First-principles data

BaN2 in I4/mmm | GGA-PBEsol | mean atomic volume: 18 Å³ per atom; vs expt.: BaN2 (C2/c): volume = 18.37 Å³/atom (295 K, diffraction)